formula & space group & case & functional & remark & result & measured \\
\hline
Ag$_{4}$PtSr & P-6m2 & - & SevenNet-l3i5 (machine-learned potential) & - & shear modulus (Hill average) 26.60 GPa; Young's modulus (Hill average) 71.29 GPa; elastic constant C11 98.64 GPa; elastic constant C12 52.44 GPa; elastic constant C13 58.44 GPa; elastic constant C33 147.6 GPa & - \\
CoSeS & Pmn21 & spins ferromagnetic & HSE & doubtful: it includes the strain energy of another functional's geometry & formation energy -0.35 eV per atom & - \\
rammelsbergite (nickel diarsenide) & - & +1.5% biaxial strain in the (001) plane & GGA-PBEsol & - & volume 16.3 Å³ per atom & unstrained NiAs2 (Pnnm): volume 16.29 Å³/atom (diffraction) \\
CaEuFe4Si4 & Cmmm & -3% biaxial strain in the (010) plane & r²SCAN & doubtful & energy relative to the unstrained cell 18.31 meV/atom; mean in-plane stress, positive in tension -6.493 GPa & - \\
Ge$_{7}$Y$_{3}$ & Cmmm & +3.6% biaxial strain in the (001) plane & r²SCAN & - & calculated band gap 0.00 eV & - \\
InTaNi2 & P4/mmm & - & AM05 & - & lowest optical phonon at the zone centre (negative if imaginary) 96.36 cm⁻¹ & - \\
NbCo & R-3m & - & RPA@PBEsol & doubtful: it includes the strain energy of another functional's geometry & energy relative to the Pmma structure 327.2 meV/atom & - \\
Br$_{6}$KOs & R-3m & at 1 GPa & HSE & - & largest spin moment on one atom 2.206 μB & - \\
Hg$_{3}$Pb$_{2}$Rb$_{2}$S$_{8}$ & P-1 & - & HSE & - & calculated band gap 1.95 eV & - \\
InAl3SbAs3 & P1 & - & DFT-LDA & doubtful: it includes the strain energy of another functional's geometry & formation energy -0.30 eV per atom & - \\
Mo$_{3}$V & Fm-3m & - & SG4 & - & bulk modulus 263 GPa & - \\
Ni$_{4}$PdPtRu$_{2}$ & Pmm2 & +2% biaxial strain in the (010) plane & GGA-PBEsol & - & density of states within about 0.2 eV of the Fermi level 1.766 states/eV per atom; energy relative to the unstrained cell 8.613 meV/atom; mean in-plane stress, positive in tension 5.513 GPa & - \\
Ir3NiCu2 & P4mm & on the lattice of Co3NiCu2 & GGA-PBEsol & - & calculated band gap 0.00 eV & - \\
L12-ordered Au$_{3}$Cu & - & -2% biaxial strain in the (111) plane & TM & doubtful & density of states within about 0.2 eV of the Fermi level 0.296 states/eV per atom; mean Fermi velocity 8.892 10⁵ m/s & - \\
CrV$_{4}$ & R-3m & - & GGA-PBEsol & - & density of states within about 0.2 eV of the Fermi level 1.407 states/eV per atom & - \\
C$_{16}$H$_{10}$ZnN$_{4}$O$_{2}$ & P-1 & -1.2% uniaxial strain along [100] & rVV10 & doubtful: the cell isn't fully relaxed & calculated smallest direct gap 2.404 eV & - \\